[r2SCAN meta-GGA] Au4Cu3 (Immm, no. 71): atomic volume = 15.0 Å³ per atom
[r2SCAN+D3(BJ)] Sr2AgAuBi2 (P-4m2, no. 115), +2% uniaxial strain along [100]: atomic volume = 30.1 Å³ per atom
[DFT (PBEsol)] LiGeP (R3m, no. 160): atomic volume = 18.5 Å³ per atom
[PET-MAD-S 1.6 (machine-learned potential)] Sc5InN6 (P2/m, no. 10): atomic volume = 11.5 Å³ per atom
[r2SCAN+rVV10] CO2 (P42/mnm, no. 136): atomic volume = 13.1 Å³ per atom [measured: CO2 (Pa-3): volume = 14.82 Å³/atom (150 K, diffraction)]
[r2SCAN meta-GGA] Nb8Au (I4/mmm, no. 139), +1% biaxial strain in the (001) plane: atomic volume = 18.1 Å³ per atom
[PET-OMat-S (machine-learned potential)] TbMn4Au (F-43m, no. 216) (remark: not the ground state): atomic volume = 15.2 Å³ per atom
[GFN1-xTB (tight binding)] CGe14Si (P3m1, no. 156): atomic volume = 22.7 Å³ per atom